Simulation summary

- (Sc, Ta) co-doped rutile TiO2 with 1 Sc and 1 Ta on Ti sites in 8 formula units, lowest arrangement found, stress-free, space group Cm, the ideal rutile cell's axes a ≤ b: LDA (remark: not checked against measurements; functionals give different space groups) lattice constant a 4.598 Å, b 4.598 Å, length of lattice vector c 2.966 Å, volume per f.u. 31.36 Å^3, maximum deviation of the cell angles from 90° 0.5 degrees
- polar orthorhombic ZrO2 (space group Pca2_1) with 3.12% of the cations replaced by Ga and 3.12% by Nb, stress-free, one quasi-random Zr30GaNbO64 cell: r2SCAN (remark: not checked against measurements) a 5.289 Å, lattice parameter b 5.060 Å, unit-cell dimension along the c axis 5.087 Å
- TiO2 with a rutile-type crystal structure, (110) film strained 50% of the way to the lattice of RhO2, space group Cmm2, the ideal rutile cell's axes a ≤ b: PBEsol (remark: not checked against measurements) lattice constant a 4.548 Å, b 4.548 Å, length of lattice vector c 3.009 Å, volume per f.u. 31.13 Å^3, maximum deviation of the cell angles from 90° 0.5 degrees
- polar orthorhombic (Pca21) ZrO2 with Ca on 3.12% of the cation sites and compensating vacancies on 1.56% of the O sites, (111) film at -3% biaxial strain, one quasi-random Zr31CaO63 cell: r2SCAN+rVV10 (remark: not checked against measurements) a 5.206 Å, lattice parameter b 5.018 Å, unit-cell dimension along the c axis 5.058 Å
- wurtzite AlN co-doped with Zn (25% of cation sites) and Ta (12.5% of cation sites), stress-free, one quasi-random Al30Zn12Ta6N48 cell: r2SCAN (remark: not checked against measurements) a 3.193 Å, unit-cell dimension along the c axis 5.088 Å
- perovskite-phase CdZrO3, stress-free, space group R3c, pseudocubic axes a ≤ b ≤ c: LDA (remark: this method missed its lab check) lattice constant a 3.974 Å, b 3.974 Å, length of lattice vector c 3.974 Å, volume per f.u. 62.60 Å^3
- O-doped wurtzite GaN with O on 6.25% of anion sites and charge-compensating vacancies on 2.08% of cation sites, stress-free, Ga47N45O3 cell: r2SCAN (remark: not checked against measurements) a 3.185 Å, unit-cell dimension along the c axis 5.178 Å
- perovskite-phase BaTiO3, stress-free, space group R3m, pseudocubic axes a ≤ b ≤ c: LDA (remark: this method missed its lab check) lattice constant a 3.948 Å, b 3.948 Å, length of lattice vector c 3.948 Å, volume per f.u. 61.54 Å^3
- L10 TiIr: r2SCAN (remark: the lattice has imaginary phonons at 295 K in one or more functionals) lattice constant a 2.925 Å, length of lattice vector c 3.475 Å; vs lab value: a = 2.925, c = 3.446 Å (diffraction)
- layered hexagonal (held flat) Ga0.75Sc0.25N with In on 16.7% of the cation sites, stress-free, one quasi-random Ga28Sc12In8N48 cell: LDA (remark: not checked against measurements) a 3.453 Å, unit-cell dimension along the c axis 4.588 Å
- orthorhombic Pca2_1 Hf0.5Zr0.5O2:Al (6.25% of cation sites) with compensating vacancies on 1.56% and additional uncompensated vacancies on 3.12% of the O sites, stress-free, one quasi-random Hf15Zr15Al2O61 cell: r2SCAN (remark: not checked against measurements) a 5.235 Å, lattice parameter b 5.021 Å, unit-cell dimension along the c axis 5.049 Å
- wurtzite GaN with Sr on 8.33% of the cation sites and Ge on 8.33% of the cation sites, stress-free, one quasi-random Ga40Sr4Ge4N48 cell: r2SCAN+rVV10 (remark: not checked against measurements) a 3.233 Å, unit-cell dimension along the c axis 5.266 Å